First-principles data

At the LDA level, a (100) surface slab of InAg5Sr (approximately 7 Å thick, with Hg on the outermost Ag sites) shows a workfunction of 4.3 eV.
At the LDA level, the Al2CuPd(110) surface (#225) (t_film = 12.7 Å) shows a workfunction of 4.9 eV.
According to PBEsol, Al3GaSb2As2 (#38) has a longitudinal wave speed c_L in a polycrystal of 4.929 km s⁻¹, a transverse elastic wave velocity in the polycrystal of 2.787 km s⁻¹ and a θ_D from elastic constants of 312.3 K.
According to r2SCAN+D3(BJ)-ATM, GaRhLa (#129) has a near-Fermi-level density of states (DOS, window half-width ≈ 0.4 eV) of 0.670 states/eV per atom.
According to TM, the NiTaP(010) surface (#62) (t_film = 7.1 Å) has a near-Fermi-level density of states (DOS, window half-width ≈ 0.2 eV) of 0.611 states/eV per atom.
According to PET-OMAD-S (machine-learned potential), the InAg6Sr2(11-20) surface (#164) (t_film = 12.3 Å) has an E_surf of 0.8 J/m2.
At the TM level, a beryllium-on-platinum substitution in half-Heusler PtTiGe (site fraction 1/8) (remark: doubtful: it includes the strain energy of another functional's geometry) shows a ΔE_sub of 3.2 eV.
According to AM05, CsRbI2Cl12 (R-3m) (remark: doubtful) has an electron effective mass of 0.61 m_0.
According to AM05, the cubic BiRb3(110) surface (t_film = 12.6 Å) has an electron affinity χ of 1.4 eV.
At the HSE06 level, Ge substituting for As in Tl2BiAsTe4 (P2/m) (1 in 4) shows a ΔE_sub of 0.1 eV.
According to HSE06, PbSnTi4Ta2 (#5) (remark: doubtful: it includes the strain energy of another functional's geometry) has a formation energy from the elements of -0.1 eV atom⁻¹.
At the r2SCAN level, the (010) surface of Ga2GeO5 (Cmcm) (9.8 Å film) shows a calculated lowest direct bandgap of 2.892 eV.
According to PET-OMat-S (machine-learned potential), a lead-on-gallium substitution (next to 3 As and 1 P) in Ga3InPAs3 (#1) (site fraction 1/12) has a ΔE_sub of 1.3 eV.
At the SevenNet-l3i5 (machine-learned potential) level, Ba4SO3 (#64) shows a mean atomic volume of 25 A^3/atom.
According to rVV10, an iron-on-titanium substitution in TiS3 (#11) (site fraction 1/8) has a calculated maximum gap around the Fermi energy of 0.586 eV and a calculated energy separation between the highest filled and lowest empty states of 0.586 eV. Experimentally, undoped TiS3 (P21/m) has a band gap of 1.3 eV.
According to HSE06, the PtIrSi(110) surface (#216) (t_film = 8.0 Å) has a workfunction of 5.1 eV.
According to HISS, the Zn2Mg2BaGe2(11-20) surface (#166) (t_film = 8.9 Å) has a calculated E_gap of 0.0 eV.
At the optB88-vdW level, the NbTiCAs(11-20) surface (#164) (t_film = 4.9 Å) (remark: doubtful: it includes the strain energy of another functional's geometry) shows an E_surf of 2.4 J/m2.
According to r2SCAN, neutral nitrogen in an interstitial position in Ir2MnMo (#123) (32-atom supercell, referenced to the pure elements) (remark: doubtful: it includes the strain energy of another functional's geometry) has a ΔE_f of 1.0 eV.
At the HSE06+D3(BJ) level, a chromium-on-silver substitution in AgNCO (#63) (12.5% Cr doping) (remark: doubtful) shows a calculated maximum gap around the Fermi energy of 1.058 eV. Experiment gives undoped AgNCO (Cmcm) an optical gap of 4.0 eV (optical).
According to r2SCAN, the InMgSrBa(110) surface (#216) (t_film = 5.8 Å) has an E_surf of 0.5 J/m2.
According to PET-MAD-S 1.6 (machine-learned potential), a neutral copper vacancy defect in Cu2Rh7Sr3 (#12) (36-atom supercell, referenced to the pure elements) has a ΔE_f of 1.3 eV.
At the r2SCAN+D3(BJ) level, Al2In2SSe3 (#6) (remark: doubtful) shows an electron effective mass of 0.39 m_0.
According to PBEsol+DMFT, a neutral tantalum vacancy defect in Co4Ir2MoTa (#38) (supercell size: 32 atoms) has a largest screened d-shell local moment in the paramagnetic phase of 0.651 μB and a highest instantaneous on-site magnetic moment of the d electrons of 1.775 μB.